First-principles data

Crystal; Symmetry; System; Functional; Remark; Result; expt.
(110)-oriented Ti₂NbRu₃ surface; No. 123; thickness t = 8.7 Å; SevenNet-l3i5 (machine-learned potential); -; surface energy per unit area 1.77 J/m2; -
Ti₂Cu₃Si; No. 194; -; r2SCAN meta-GGA; -; compression modulus 160 GPa; -
Ti₃PtC₂; No. 194; B_C, 1/16 substitution; PET-OMat-S (machine-learned potential); -; ΔE_sub 1.24 eV; -
Sc₄Sb₃Se; No. 25; S_Se, 1/4 substitution; GGA-PBEsol; -; ΔE_sub -0.16 eV; -
Fe₄PtPd; No. 216; -; MACE-MPA-0 (machine-learned potential); -; "G_VRH 80.01 GPa; modulus of elasticity (Hill average) 207.4 GPa; elastic stiffness coefficient c11 258.1 GPa; elastic stiffness coefficient c12 124.9 GPa; elastic stiffness coefficient c44 90.42 GPa; ν_VRH 0.296"; -
TiSnS₃Se; No. 44; -; HISS; -; density of states N(E) averaged over approximately EF ± 0.4 eV 0.014 states/eV per atom; -
PtPdNi₂Si₂; No. 99; -; GGA-PBEsol; -; compression modulus 222 GPa; -
MoSiC₂; No. 160; -; DFT-LDA; doubtful: the average over energy may be far from the value at the Fermi level itself, and can even change the other way; density of states N(E) averaged over approximately EF ± 0.4 eV 0.498 states/eV per atom; -
TaMo2; P4/mmm; (110) surface, 9.0 Å film; LDA (VWN); doubtful; density of states N(E) averaged over approximately EF ± 0.2 eV 0.788 states/eV per atom; -
(101̄0)-oriented UPdGa surface; No. 189; thickness t = 17.6 Å; GGA-PBEsol; -; "average nearest-neighbor distance 2.685 Å; slab thickness between the outermost nuclei 16.06 Å; minimum atomic pair distance r_min 2.575 Å"; -
Mg3La4Zn; P4/mmm; neutral Zn vacancy, 32-atom cell; r2SCAN+SOC; -; density of states N(E) averaged over approximately EF ± 0.4 eV 0.992 states/eV per atom; -
Co₄Zn; No. 87; -; DFT-LDA; -; "density of states N(E) averaged over approximately EF ± 0.2 eV 1.291 states/eV per atom; spin polarization near EF -66.44 %; max. atomic spin moment ms 1.476 Bohr magnetons"; -
(112̄0)-oriented CsScCdCl₆ surface; No. 149; thickness t = 13.3 Å; r2SCAN meta-GGA; -; ionization potential (IP) 7.56 eV; -
Ca5Pb3; P63/mcm; (10-11) surface, 5.2 Å film; HSE06 hybrid DFT; doubtful: it includes the strain energy of another functional's geometry; surface energy per unit area 0.58 J/m2; -
MnPt₄Ni₅; No. 83; -; vdW-DF-cx; -; "density of states N(E) averaged over approximately EF ± 0.2 eV 1.534 states/eV per atom; spin polarization near EF -22.97 %; max. atomic spin moment ms 3.428 Bohr magnetons"; -
(100)-oriented SrRh₂Zn₂ surface; No. 139; thickness t = 10.6 Å; HSE06 hybrid DFT; -; work function φ 3.87 eV; -
Zr₂SeTe₂S; No. 8; -; vdW-DF-cx; doubtful: it includes the strain energy of another functional's geometry; ΔHf -1.28 eV atom⁻¹; -
Pt₃Ag₅; No. 123; Cd_Ag (site 2 of 3), 1/20 substitution; GGA-PBEsol; -; ΔE_sub -0.57 eV; -
VRh3; Pm-3m; Na substituting for V, 1 in 8; GGA-PBEsol; -; density of states N(E) averaged over approximately EF ± 0.4 eV 0.799 states/eV per atom; -
TiFeCo₄; No. 216; Ni_Co, 1/16 substitution; MACE-MPA-0 (machine-learned potential); -; ΔE_sub -0.01 eV; -
Ta₂WMoS₈; No. 156; S_W⁰, 48 atoms/cell; HSE06+D3(BJ); -; density of states N(E) averaged over approximately EF ± 0.4 eV 0.335 states/eV per atom; -
SrMg₂PtIn; No. 107; Vac_Sr⁰, 25 atoms/cell; r2SCAN+SOC; -; density of states N(E) averaged over approximately EF ± 0.4 eV 0.448 states/eV per atom; -
Ta4Cr; I4/m; (100) surface, 3.6 Å film; HSE06 hybrid DFT; -; computed VBM–CBM gap 0.00 eV; -
ferroelectric lithium niobate; -; -; M05-2X; -; "computed max. energy gap near EF 8.520 eV; computed E_gap (HOMO-LUMO) 8.520 eV"; optical gap 3.81 eV (optical absorption)
NdFe₄Al₈; No. 139; Vac_Al⁰ (14-fold site), 26 atoms/cell; GGA-PBEsol; -; "mean outward relaxation of the nearest neighbours around the defect -0.010 Å; maximum host-atom displacement 0.209 Å"; -
Sr₅SSe₄; No. 139; -; r2SCAN meta-GGA; -; hole conductivity effective mass (directional harmonic mean) 0.495 m_0; -
LiAs; P21/c; (001) surface, 9.4 Å film; WC; -; surface energy per unit area 0.39 J/m2; -
(010)-oriented Zr₂N₂O surface; No. 12; thickness t = 6.4 Å; PET-OMAD-S (machine-learned potential); -; surface energy per unit area 1.25 J/m2; -
In6Sn; R-3; Al substituting for Sn, 1 in 5; r2SCAN meta-GGA; doubtful; density of states N(E) averaged over approximately EF ± 0.4 eV 0.499 states/eV per atom; -
(110)-oriented MgTaIr₂ surface; No. 123; thickness t = 6.3 Å; GGA-PBEsol; -; computed VBM–CBM gap 0.00 eV; -
magnesium boron nitride; No. 123; Hg_B, 1/8 substitution; HISS; -; computed E_gap (HOMO-LUMO) 0.000 eV; -
beta-PbO2; P42/mnm; (100) surface, 12.5 Å film; N12; -; surface energy per unit area 0.73 J/m2; -